Simulation summary

ordered MoS1.5Te0.5 (space group P3m1), +0.5% [11-20] uniaxial strain / LDA / computed direct band gap: 0.997 eV
ZnGeTi2O6 (space group R3), -2% biaxial strain parallel to (0001) / HSE03 / computed direct band gap: 2.387 eV
Al2B3N4P (space group Imm2), shear strain of +2.25% between the [001] and [100] directions / PBE+D3 / computed direct band gap: 1.078 eV
ordered Ge0.7Si0.3 (space group R3m), +1.5% biaxial strain parallel to (0001) / HSE06 / computed direct band gap: 0.761 eV
fluorite ceric oxide / RPBE / computed direct band gap: 2.243 eV; vs experiment: smallest direct gap = 3.37 eV (fluorite, powder, diffuse reflectance)
ordered CuInS0.5Se1.5 (space group C2) / HSE06 / computed direct band gap: 0.794 eV; vs experiment: CuInS0.5Se1.5 (alloy, I-42d): band gap = 1.0 eV (film, spray pyrolysis)
TiSSe, sheet / WC / computed direct band gap: 0.803 eV
Ga3B3N5As (space group Cm) / PBEsol / computed direct band gap: 0.567 eV